First-principles data

crystal; symmetry; system; experiment; functional; volume per atom [Å^3/atom]
SnCa2F8; C2/m; -; -; SCAN+rVV10; 13.6
Au2Cr; Fmmm; -; -; HSE06; 16.9
WAlS4; C2/m; -; -; SevenNet-0 (machine-learned potential); 19.9
Pd2ScAg2; C2/m; -; -; HSE03; 17.0
AlB4N5; Imm2; at 12 GPa; -; PBEsol; 6.5
Ti2MgB6; P6/mmm; -; -; PBEsol; 8.6
Al3Os4Si; P4/mmm; -; -; HISS; 13.0
BeHF; I212121; -; -; B1WC; 10.6
BiAlZn2O6; R3; -3% (11-20) biaxial strain; -; PET-OMat-S (machine-learned potential); 10.9
GeTiO3; R-3; -; -; HISS; 14.9
Ga4As2BiP; I-4; -; -; PET-OMat-S (machine-learned potential); 25.2
FeS; P4/nmm; -2% uniaxial strain along [100]; unstrained FeS (P4/nmm): volume 17.03 Å³/atom (298 K, diffraction); HSE06+D3(BJ); 14.7